Simulation summary

| formula | symmetry | case | functional | result | measured |
|---|---|---|---|---|---|
| Y4Ge2BrCl3 | Pm, #6 | - | HSEsol | formation energy per atom -1.81 eV atom⁻¹ | - |
| CrNbN | P4/nmm, #129 | - | r2SCAN meta-GGA | largest atom-resolved magnetic moment 1.33 Bohr magnetons; saturation magnetization 0.00 T; absolute spin polarisation at the Fermi level 0.0 %; magnetic energy difference ΔE = E_other − EFM (lowest-energy other order) -48 meV per magnetic atom | - |
| α-HgS | - | - | r2SCAN+D4 | magnetic moment per atom 0.00 μB/atom | - |
| LaSb | P4/mmm | - | DFT (PBE) | V/N 30.4 A^3/atom | LaSb (Fm-3m): volume = 34.35 Å³/atom (diffraction) |
| HgHfO3 | R-3c, #167 | compare: mixture | PBEsol against the same mixture | energy above the competing phase assemblage at the GGA-PBEsol level 85 meV/atom | - |
| Ca2Nb2O7 | Fd-3m, #227 | - | r2SCAN meta-GGA | formation energy per atom -3.16 eV atom⁻¹ | Ca2Nb2O7 (P21): formation enthalpy = -3346 kJ/mol, or -3.153 eV/atom (298.15 K) |
| La2PtN2 | I4/mmm, #139 | - | r2SCAN meta-GGA | formation energy per atom -1.44 eV atom⁻¹ | - |
| Fe2Si3 | P-4c2 | - | r2SCAN meta-GGA | V/N 11.7 A^3/atom | - |
| SrAgP | P63/mmc | - | HSE06 hybrid DFT | calculated band gap 0.90 eV | - |
| Y3RhAl5 | R-3m, #166 | - | r2SCAN meta-GGA | magnetic moment per atom 0.00 μB/atom | - |
| Ba4LaSbTe4 | R3m | start: r²SCAN | G0W0@r2SCAN | smallest direct quasiparticle gap from G0W0 on top of r2SCAN 1.88 eV; difference between the direct and fundamental band gaps (G0W0 from r2SCAN) 0.26 eV | - |
| SrNiO3 | I4/mcm, #140 | - | r2SCAN meta-GGA | largest atom-resolved magnetic moment 0.63 Bohr magnetons; saturation magnetization 0.00 T; absolute spin polarisation at the Fermi level 100 %; magnetic energy difference ΔE = E_other − EFM (lowest-energy other order) 29 meV per magnetic atom | - |
| YCrO3 | R3c, #161 | - | r2SCAN+U | calculated band gap 3.11 eV | - |
| BaY2PtO5 | P4/mbm | - | HSE06 hybrid DFT | calculated direct band gap 4.09 eV | - |
| LiMg4HgTl4 | P63/mmc, #194 | - | r2SCAN meta-GGA | volumetric mass density 7.90 g/cm³; decomposition energy ΔEd (compound minus competing phases) 40 meV/atom; cohesive energy 1.82 eV atom⁻¹; total DOS at the Fermi energy 0.34 per eV per atom | - |
| Na3Mn2OsH9 | R32, #155 | - | r2SCAN+rVV10 | volumetric mass density 3.75 g/cm³; cohesive energy 2.87 eV atom⁻¹ | - |
| Ti2GaC MAX phase | - | compare: mixture | RPBE against the same mixture | energy above the competing-phase mixture (RPBE) -43 meV/atom | - |
| tetragonal RbCdCl3 | - | - | r2SCAN meta-GGA | magnetic moment per atom 0.00 μB/atom | - |
| gurimite (Ba3V2O8) | - | - | DFT (PBE) | volumetric mass density 5.03 g/cm³; decomposition energy ΔEd (compound minus competing phases) -112 meV/atom; cohesive energy 6.08 eV atom⁻¹ | density = 5.14 g/cm³ (hexagonal, 298 K) |
| KAsF6 | P63mc, #186 | - | DFT (PBE) | formation energy per atom -2.39 eV atom⁻¹ | - |
| Rb2NbSCl5 | I4mm, #107 | - | r2SCANh | formation energy per atom -1.84 eV atom⁻¹ | - |
| ThNBr | P4/nmm, #129 | (001) facet | r2SCAN+D4 | valence band maximum below the vacuum level 6.18 eV | - |
| Th3USb5 | P63/mcm, #193 | - | r2SCAN+rVV10 | largest atom-resolved magnetic moment 2.46 Bohr magnetons; saturation magnetization 0.00 T; absolute spin polarisation at the Fermi level 0.0 %; magnetic energy difference ΔE = E_other − EFM (lowest-energy other order) -7.4 meV per magnetic atom | - |
| ZrCuSiP | P4/nmm | - | r2SCAN meta-GGA | magnetic moment per atom 0.00 μB/atom | - |